DFT results

orthorhombic Ni<sub>6</sub>Cu<sub>5</sub>Al in Immm (uniaxial strain ∥ [010]: +2%) was studied in r2SCAN, where its DOS within ~0.4 eV of E<sub>F</sub> equals 1.002 states/eV per atom, its total energy per atom referenced to zero strain equals 0.936 meV/atom and its stress along the uniaxial loading direction (positive for tension) equals 1.475 GPa.
Within PBEsol, monoclinic Fe<sub>3</sub>Mn<sub>2</sub>Pt<sub>4</sub>Cu<sub>3</sub> in P2/m is found to have a formation energy from the elements of -0.07 eV per atom.
Within r2SCAN, tetragonal Ca<sub>2</sub>PdGa<sub>3</sub>Al<sub>4</sub> in P-4m2 is found to have an atomic volume of 19.4 Å³/atom.
monoclinic La<sub>4</sub>SnPTe<sub>2</sub> in P2/m was studied in BEEF-vdW, where its formation energy from the elements equals -1.40 eV per atom.
Within LDA, tetragonal Rb<sub>2</sub>HgSnSe<sub>4</sub> in I-42m (remark: without LO-TO splitting) is found to have an ω<sub>max</sub>(Γ) of 237 cm⁻¹.
Within rMS-RPBEl, tetragonal V<sub>7</sub>Rh in I4/mmm is found to have a formation energy from the elements of -0.22 eV per atom.
monoclinic ordered Si<sub>2.5</sub>Sn<sub>1.5</sub>C in Cm was studied in SevenNet-0 (machine-learned potential), where its lowest optical-branch frequency at the BZ center (negative for an imaginary mode) equals 40.13 cm⁻¹.
trigonal MnCo<sub>2</sub>Pd in P3m1 was studied in PBEsol, where its bulk modulus K equals 149 GPa.
Within HSE06, trigonal SnW<sub>2</sub>Se<sub>4</sub>Te<sub>2</sub> in P3m1 (remark: doubtful: it includes the strain energy of another functional's geometry) is found to have a formation energy from the elements of -0.32 eV per atom.
As measured, CdSe (F-43m) has an electron mass of 0.119 m_e (film, doped, 10.5 nm, 4.2 K, cyclotron resonance). zinc-blende cadmium selenide was studied in mBEEF, where its electron effective mass m* equals 0.11 m0.
cubic MgHf<sub>3</sub>N<sub>4</sub> in Pm-3m was studied in PBEsol, where its formation energy from the elements equals -1.76 eV per atom.
Within LDA, monoclinic CdZn<sub>4</sub>Se<sub>3</sub>Te<sub>2</sub> in Cm ((001) biaxial strain, ε = +0.8%) is found to have an electron effective mass m* of 0.06 m0.
Within r²SCAN+D3(BJ), crystalline borazine (BNH<sub>2</sub>) is found to have a calculated smallest direct gap of 5.779 eV.
orthorhombic Fe<sub>3</sub>Co<sub>3</sub>PdNi<sub>5</sub> in Pmm2 (P = 4 GPa) was studied in r2SCAN, where its DOS within ~0.4 eV of E<sub>F</sub> equals 0.594 states/eV per atom, its DOS spin polarization near E<sub>F</sub> equals -55.27 % and its maximum local spin moment equals 3.085 μB.
monoclinic Ag<sub>5</sub>S<sub>2</sub>Cl in C2/m was studied in r2SCAN, where its formation energy from the elements equals -0.23 eV per atom.
orthorhombic Lu<sub>2</sub>ZnGe<sub>2</sub> in Immm was studied in HSE06 (remark: without LO-TO splitting), where its ω<sub>max</sub>(Γ) equals 225 cm⁻¹.
rhombohedral MnIn<sub>2</sub>AlO<sub>6</sub> in R3 was studied in CHGNet 0.3.0 (machine-learned potential) (remark: without LO-TO splitting), where its ω<sub>max</sub>(Γ) equals 615 cm⁻¹.
orthorhombic Fe<sub>2</sub>Pd<sub>3</sub>Pt<sub>2</sub>Ni in Amm2 was studied in MS-B86bl, where its net magnetic moment μ equals 1.02 Bohr magnetons per atom.
orthorhombic Ru<sub>2</sub>Pt<sub>4</sub>CoCu in C222 was studied in LDA, where its DOS within ~0.2 eV of E<sub>F</sub> equals 1.146 states/eV per atom, its DOS spin polarization near E<sub>F</sub> equals -8.32 % and its maximum local spin moment equals 1.184 μB.
Within EAM (force field), tetragonal FePt<sub>3</sub> in I4/mmm ((001) biaxial strain, ε = +0.75%) is found to have a total energy per atom referenced to zero strain of 1.111 meV/atom and a direction-averaged in-plane stress σ<sub>ip</sub> (positive for tension) of 1.687 GPa.
BaCdSb2 in P4/nmm was studied in optB88-vdW, where its formation energy from the elements equals -0.65 eV per atom.
Within optB86b-vdW, orthorhombic ZrSO in Pnma (remark: doubtful) is found to have an electron effective mass m* of 2.74 m0.
Within SCAN+rVV10, MoPt2Se3Te3 in P3m1 is found to have an atomic volume of 23.6 Å³/atom.
Within r²SCAN0, GeBrF3 in Cmc21 (at 3 GPa) is found to have a calculated band-gap energy of 6.24 eV.